DFT results

According to revPBE, VFe [Pm-3m] (-1.5% biaxial strain in the (001) plane) has a net magnetic moment μ of 0.4 μ_B/atom. Measurements on unstrained VFe (Pm-3m) find a net moment of 0.41 μB/atom (roughly).
According to r2SCAN meta-GGA, Ge3Si5C4 [Pm, monoclinic] (+0.8% biaxial strain in the (100) plane) has an average volume per atom of 14 A^3/atom.
At the DFT (PBEsol) level, BiBa2SbO6 [P4/mmm, tetragonal] (+3.6% shear strain between [001] and [110]) shows a ⟨dNN⟩ of 2.272 Å, a distance from bismuth to the closest atom in its first coordination shell of 2.149 Å and a longest Bi bond length in the first coordination shell of 2.275 Å.
At the SevenNet-l3i5+D3(BJ) (machine-learned potential) level, AlIn3O6 [R3, rhombohedral] shows an average volume per atom of 12 A^3/atom.
At the SevenNet-l3i5 (machine-learned potential) level, ScInAl2O6 [R3] shows a modulus of rigidity (Hill average) of 92.02 GPa, a VRH Young's modulus of 234.6 GPa, a C11 of 350.3 GPa, a C12 of 156.3 GPa, a C13 of 91.03 GPa and a C33 of 237.8 GPa.
According to DFT (PBE), Ni5In2As [Pbam] has an average volume per atom of 14 A^3/atom.
According to DFT (PBEsol), SnSi2Ge3 [P3m1] (-1% uniaxial strain along [0001]) has an average volume per atom of 24 A^3/atom.
According to MACE-MPA-0+D3(BJ) (machine-learned potential), TiZrBa2O6 [P4mm, tetragonal] (-3.6% biaxial strain in the (001) plane) has an E_strained − E_unstrained of 30.54 meV per atom and an average in-plane normal stress (+ tensile, − compressive) of -7.970 GPa.
According to DFT (PBE), monoclinic cobalt monogermanide [C2/m, monoclinic] has an electronic density of states near the Fermi level (within about 0.2 eV) of 0.558 states/eV per atom.
At the DFT (PBE) level, VTaTi2ZrN5 [Imm2, orthorhombic] (-1.5% uniaxial strain along [001]) shows a longest Ta bond length in the first coordination shell of 2.182 Å and an average transverse strain of 0.403 %.
According to DFT (PBE), SnAg3 [P-6m2, hexagonal] (at 7.5 GPa) has an electronic density of states near the Fermi level (within about 0.2 eV) of 0.255 states/eV per atom and an avg. Fermi velocity vF of 12.43 10⁵ m/s.
At the SCAN level, Ru6NbTa [P4/mmm, tetragonal] (remark: doubtful: it includes the strain energy of another functional's geometry) shows an E_form of -0.1 eV atom⁻¹.